c-BN by HSE06+D3 => ion-clamped dielectric constant 4.38; vs expt.: electronic permittivity = 4.5 (zincblende)
Heusler Ru2SiV by vdW-DF-cx => μ_spin(V) 0.77 μB
beta-O2Pb (No. 136) by HSEsol => theoretical direct gap E_g^dir 0.47 eV
D022 Ni3V by r2SCAN+D4 => volume per atom 11 A^3/atom; vs expt.: volume = 11.14 Å³/atom (diffraction)
hexagonal CuSe by optB88-vdW => volume per atom 21 A^3/atom; vs expt.: volume = 19.31 Å³/atom (diffraction)
cubic Laves phase CePt2 by revPBE+D3 => volume per atom 19 A^3/atom
La3Si2 (No. 127) by r2SCAN+D4 => unit-cell parameter a 7.930 Å, lattice constant c 4.452 Å; vs expt.: a = 7.87, c = 4.5 Å
cubic Laves phase Al2Lu, r2SCAN-optimized structure by RPA => cohesive energy 3.98 eV per atom
AlN (No. 216) by vdW-DF2 (remark: without LO-TO splitting) => ω_max(Γ) 621 cm⁻¹; vs expt.: AlN (F-43m): highest zone-centre phonon = 646 cm⁻¹ (film, infrared spectroscopic ellipsometry)
chalcopyrite ZnSiP2 (I-42d) by r²SCAN => unit-cell parameter a 5.377 Å, lattice constant c 10.459 Å; vs expt.: a = 5.4, c = 10.441 Å (chalcopyrite, 298 K)
CuAlTe2 (I-42d), on the r2SCAN+rVV10 structure by an optimally tuned hybrid with spin-orbit coupling => theoretical direct gap E_g^dir 2.20 eV; vs expt.: band gap = 2.06 eV
hexagonal B2V by PBE+D3 => heat of formation -0.8 eV per atom; vs expt.: formation enthalpy = -203.9 kJ/mol (hexagonal)